First-principles data

Formula	Space group	System	Functional	Remark	Result	lab value
(10-11)-oriented NiAs-type PtSb surface	No. 194	-	r2SCAN	-	vacuum work function 4.6 eV	-
Mo15Y16PoO48	No. 2	-	r2SCAN+U	-	G 70 GPa; Young's modulus E 185 GPa	-
Ga5Co4Fe	No. 123	-	r2SCAN	-	largest local moment 2.37 μB; net magnetization 0.00 T; magnitude of the spin polarization at the Fermi level 0.00 %; E(lowest non-FM order) − E(FM) -15 meV per magnetic atom	-
RhCu2O5	No. 15	-	r2SCAN	-	mass density 6.39 g/cc; energy relative to competing phases 87 meV/atom; cohesive energy of the solid 4.09 eV atom⁻¹	-
α-titanium	-	dilute Cu impurity	r2SCAN	-	enthalpy of dissolution per Cu atom 0.20 eV; enthalpy of dissolution per Cu atom at saturation 0.55 eV; relaxation volume of the Cu solute -6.5 Å^3; ΔH_sol(saturation) − ΔH_sol(elemental reference) 0.35 eV	-
FeMoTa6	No. 200	-	r2SCAN	-	mass density 15.00 g/cc; energy relative to competing phases 107 meV/atom; cohesive energy of the solid 7.24 eV atom⁻¹; total DOS at the Fermi energy 0.99 per eV per atom	-
Cs3(SH)S	P21/c	-	r2SCAN+rVV10	-	net magnetization 0.0 μB/atom	-
(0001)-oriented Sn2Sb2Se5 surface	No. 164	-	r2SCAN+rVV10	-	VBM depth below vacuum 5.3 eV	-
(001)-oriented Zn3Au9Na surface	No. 12	-	r2SCAN	on (001), next to Au and Zn	r2SCAN dissociative adsorption energy of H2 (adjacent fragments) 0.63 eV	-
Al24CoY7O48	No. 5	-	r2SCAN	-	G 81 GPa; Young's modulus E 208 GPa	-
NaYOsH6	F-43m	-	evGW0 from r2SCAN	-	minimum direct band gap (evGW0) 4.57 eV	-
LaCu2In	Fm-3m	-	r2SCAN	-	cell volume per atom 20 Å3/atom	volume = 20.14 Å³/atom (diffraction)
Pb(HCO2)2	P212121	-	r2SCAN+rVV10	-	ΔE_f -1.1 eV atom⁻¹	-
CdAl2O4	R-3	-	HSE06	-	calculated bandgap energy 4.5 eV	-
Cu2CdSnTe3Se	Cm	-	r2SCAN	-	mass density 5.92 g/cc; energy relative to competing phases 23 meV/atom; cohesive energy of the solid 2.99 eV atom⁻¹	-
scandium fluoride (ScF3)	No. 191	-	HSE06	-	calculated bandgap energy 8.8 eV	-
(11-2)-oriented Au5Pt surface	No. 12	-	r2SCAN	-	surface energy 1.0 J m-2	-
BiPd6Zr	No. 123	-	r2SCAN+rVV10	-	bulk modulus 167 GPa	-
(110)-oriented pyrochlore yttrium hafnate surface	-	-	r2SCAN	-	VBM depth below vacuum 5.8 eV	-
HfGe7Si16S48	C2	-	r2SCANh	-	cell volume per atom 23 Å3/atom	-
Nd2Ga2Sb	R-3m	-	r2SCAN	-	cell volume per atom 26 Å3/atom	-
(001)-oriented Ta15Zn8CuN32 surface	No. 5	-	r2SCAN	may be polar	surface energy 1.4 J m-2	-
Ta3Te2	No. 139	-	r2SCAN+D4	-	sliding energy barrier 2.59 meV Å⁻²; interlayer sliding barrier (at the harder gap if there are two) 2.59 meV Å⁻²	-
Sc2YN3	No. 12	-	r2SCAN	-	mass density 4.90 g/cc; energy relative to competing phases 57 meV/atom; cohesive energy of the solid 6.47 eV atom⁻¹	-
Cu15Mg8Ge8TaTe32	I-4	-	r2SCAN+rVV10	-	ΔE_f -0.3 eV atom⁻¹	-
InZn2AgPo4	No. 121	-	r2SCAN+rVV10	-	cell volume per atom 34 Å3/atom	-
(110)-oriented SnGa4Sb2Se surface	No. 121	-	r2SCAN+rVV10	-	surface energy 0.7 J m-2	-
AlCr3C2	No. 194	-	r2SCAN	-	ΔE_f -0.1 eV atom⁻¹	-
Au2Pd3Pr	No. 191	-	r2SCAN	-	mass density 12.26 g/cc; energy relative to competing phases 25 meV/atom; total DOS at the Fermi energy 0.43 per eV per atom	-
Nb4W5	I4/mmm	-	r2SCAN	-	bulk modulus 250 GPa	-
RhTi3N	No. 63	Si_i	r2SCAN	sensitive to the k-mesh	binding energy of an extra silicon atom to the host lattice -2.04 eV	-
(110)-oriented B20 cobalt monosilicide surface	-	no spin	LDA	-	surface energy 2.5 J m-2	-